{"compound": "hexagonal ordered Si0.5Ge0.5C", "space_group": "#187", "system": "-1.5% biaxial strain in the (10-10) plane", "method": "HSE", "remark": "doubtful: it includes the strain energy of another functional's geometry", "energy relative to the unstrained structure [meV/atom]": 4.512}
{"compound": "Cd3ZnTe4", "space_group": "Cm", "system": "+3% biaxial strain in the (001) plane, other dimensions held", "method": "GGA-PBEsol", "hole conductivity effective mass (directional harmonic mean) [mₑ]": 0.163, "energy relative to the unstrained structure [meV/atom]": 15.26, "direction-averaged in-plane stress σ_ip (positive for tension) [GPa]": 2.504}
{"compound": "monoclinic Ga4PAs2Sb", "space_group": "#6", "system": "-1.2% biaxial strain in the (001) plane", "method": "GGA-PBE", "distance from As to its farthest first-shell neighbor [angstrom]": 2.519, "out-of-plane strain normal to (001) [%]": 0.556}
{"compound": "rhombohedral InGa2AlO6", "space_group": "#146", "method": "GGA-PBE", "volume per atom [A^3/atom]": 10.5}
{"compound": "monoclinic Cs2LiGaH4F2", "space_group": "#12", "system": "+2% uniaxial strain along [001], other dimensions held", "method": "DFT-LDA", "m_e* [mₑ]": 0.55}
{"compound": "cubic Mo", "space_group": "#225", "method": "GGA-PBE", "remark": "doubtful: the cell is unstable against strain in DFT", "single-crystal elastic constant C11 [GPa]": 109.2, "single-crystal elastic constant C12 [GPa]": 303.0, "single-crystal elastic constant C44 [GPa]": -5.48}
{"compound": "Sn2S3O12", "space_group": "R-3", "system": "-2% biaxial strain in the (0001) plane", "method": "rev-vdW-DF2", "energy relative to the unstrained structure [meV/atom]": 0.661, "direction-averaged in-plane stress σ_ip (positive for tension) [GPa]": -0.658}
{"compound": "PbZnTe2", "space_group": "P-4m2", "method": "DFT-LDA", "volume per atom [A^3/atom]": 34.8}
{"compound": "YScGa2N4", "space_group": "Cm", "system": "at 3 GPa", "method": "GGA-PBE", "m_e* [mₑ]": 0.19}
{"compound": "tetragonal SrPbHfTiO6", "space_group": "#82", "method": "DFT-LDA", "formation energy per atom [eV/atom]": -3.25}
{"compound": "hexagonal WSTe", "space_group": "#187", "method": "HSE", "remark": "doubtful: the gap is so narrow that the bands may be crossed or inverted", "calculated smallest valence-to-conduction band gap at the same k-point [eV]": 0.092}
{"compound": "trigonal CdZn5S4Se2", "space_group": "#156", "method": "MS2", "volume per atom [A^3/atom]": 21.5}
{"compound": "TaWN2", "space_group": "P3m1", "system": "+4.5% biaxial strain in the (0001) plane", "method": "GGA-PBE", "calculated E_gap [eV]": 0.00}
{"compound": "rhombohedral ordered GaSe0.5S0.5", "space_group": "#160", "method": "r2SCAN+D3(BJ)", "volume per atom [A^3/atom]": 23.1}
{"compound": "monoclinic GdInGa2O6", "space_group": "#8", "method": "GGA-PBE", "average of the 6 shortest interatomic distances from the Gd site [angstrom]": 2.326}
{"compound": "tetragonal Si3C", "space_group": "#115", "system": "+3.6% biaxial strain in the (001) plane, other dimensions held", "method": "SevenNet-0 (machine-learned potential)", "remark": "doubtful: it relaxed to a cell whose proportions differ from the given one's by over 8%", "lowest optical phonon frequency at Γ (imaginary shown as negative) [cm⁻¹]": 225.3}
{"compound": "hexagonal AlN", "space_group": "#187", "method": "rev-vdW-DF2", "volume per atom [A^3/atom]": 11.9, "observed": "AlN (P63mc): volume = 10.43 Å³/atom (diffraction)"}
{"compound": "tetragonal Ti2MnFe", "space_group": "#123", "system": "+2.25% biaxial strain in the (001) plane", "method": "GGA-PBE", "out-of-plane strain normal to (001) [%]": -1.222}
{"compound": "HfSnSe4", "system": "sheet", "method": "DFT-LDA", "work function φ [eV]": 5.99}
{"compound": "orthorhombic MnNiF4", "space_group": "#65", "method": "vdW-DF-C09", "remark": "doubtful", "hole conductivity effective mass (directional harmonic mean) [mₑ]": 2.809}
{"compound": "monoclinic ordered MnS0.5Te0.5", "space_group": "#6", "system": "+1.5% uniaxial strain along [100], other dimensions held", "method": "GGA-PBE", "maximum site-projected spin moment [Bohr magnetons]": 3.806, "energy relative to the unstrained structure [meV/atom]": 1.120, "tension-positive uniaxial stress [GPa]": 0.942}
{"compound": "orthorhombic Sc3V3Bi2", "space_group": "#38", "method": "LAK", "remark": "doubtful", "DOS within ~0.2 eV of E_F [states/eV per atom]": 1.033}
{"compound": "orthorhombic ordered Cd0.5Zn0.5Te", "space_group": "#25", "system": "+1.5% biaxial strain in the (001) plane, other dimensions held", "method": "GGA-PBE", "m_e* [mₑ]": 0.06}
{"compound": "monoclinic ordered Ga0.5Al0.5P", "space_group": "#8", "system": "-1.2% uniaxial strain along [010]", "method": "PBEsol+D3(BJ)", "hole conductivity effective mass (directional harmonic mean) [mₑ]": 0.340}
{"compound": "alpha-Si3N4", "space_group": "#159", "method": "GGA-PBEsol", "remark": "without LO-TO splitting", "highest-frequency Γ mode without LO–TO splitting [cm⁻¹]": 1014, "observed": "highest zone-centre phonon = 1034 cm⁻¹ (powder, Raman spectroscopy at room temperature)"}
{"compound": "cubic SrHfO3", "space_group": "#221", "system": "on the lattice of SrTiO3", "method": "r2SCAN0", "calculated smallest valence-to-conduction band gap at the same k-point [eV]": 6.901, "observed": "SrHfO3 (Pnma): band gap = 6.1 eV (film, spectroscopic ellipsometry)"}
{"compound": "orthorhombic Fe2PtPdNi4", "space_group": "#47", "method": "GGA-PBEsol", "distance from Fe to its farthest first-shell neighbor [angstrom]": 2.568}
{"compound": "tetragonal ordered Sn0.5Ge0.5S", "space_group": "#123", "method": "GGA-PBEsol", "remark": "doubtful", "single-crystal elastic constant C44 [GPa]": 23.67, "Poisson's ratio from the Hill-averaged bulk and shear moduli": 0.251, "v_L (polycrystal) [km s⁻¹]": 4.855, "polycrystalline transverse sound velocity [km s⁻¹]": 2.799, "Debye characteristic temperature from elastic data [K]": 332.8}
{"compound": "orthorhombic AgYOS", "space_group": "#25", "method": "GGA-PBEsol", "m_e* [mₑ]": 0.58}
{"compound": "monoclinic Ge4Si5C5", "space_group": "#8", "method": "GGA-PBEsol", "DOS within ~0.4 eV of E_F [states/eV per atom]": 0.109}
{"compound": "monoclinic CuAlSb2P2", "space_group": "#5", "method": "GGA-PBEsol", "average of the 4 shortest interatomic distances from the Sb site [angstrom]": 2.638}
{"compound": "monoclinic ordered Ta0.5Nb0.5N", "space_group": "#6", "system": "+2% uniaxial strain along [100]", "method": "r²SCAN", "distance from Nb to its farthest first-shell neighbor [angstrom]": 2.202, "⟨ε_⊥⟩ [%]": -0.484}